Simulation summary

[DFT (PBEsol)] L10 FePd (P4/mmm), spins up-up-down: DOS near E_F (about ±0.4 eV) = 1.347 states/eV per atom, spin polarization around the Fermi energy = -9.04 %, maximum local spin moment = 2.815 Bohr magnetons, total energy with respect to the ferromagnetically initialised state = 188.4 meV per Fe atom; vs measured: FePd (P4/mmm): ordered moment 3.01 μB (for Fe, extrapolated from room temperature to 0 K, by neutron diffraction)
[HISS] La₄PS₇ (P4̄m2, #115): DOS near E_F (about ±0.4 eV) = 0.135 states/eV per atom
[r2SCAN+rVV10] AlC₂Cr₂Mo (P6₃/mmc, #194): DOS near E_F (about ±0.4 eV) = 0.501 states/eV per atom, spin polarization around the Fermi energy = 15.21 %, maximum local spin moment = 1.903 Bohr magnetons
[r2SCAN meta-GGA] CGa₃Nb₅ (P6₃/mcm, #193): DOS near E_F (about ±0.4 eV) = 0.391 states/eV per atom
[DFT (PBEsol)] Ga₂Te₃ (gallium sesquitelluride) (Fddd, #70), lattice parameters set to Sc₂Te₃ values: DOS near E_F (about ±0.4 eV) = 0.438 states/eV per atom
[r2SCAN+rVV10] ordered Hf₀.₆Ti₀.₄Se₁.₈Te₀.₂ (P3m1, #156), uniaxially strained by -4.5% along [112̄0] (remark: doubtful: the average over energy may be far from the value at the Fermi level itself, and can even change the other way): DOS near E_F (about ±0.4 eV) = 0.205 states/eV per atom
[r2SCAN+rVV10+SOC] PbYZn (P6₃/mmc, #194): DOS near E_F (about ±0.4 eV) = 0.170 states/eV per atom
[r2SCAN meta-GGA] La4ZnAg2Ga (R3m), R3m order with 25% unlike pairs: DOS near E_F (about ±0.4 eV) = 0.923 states/eV per atom, ΔE relative to the R3̄m ordered structure (100% unlike pairs) = -10.42 meV per atom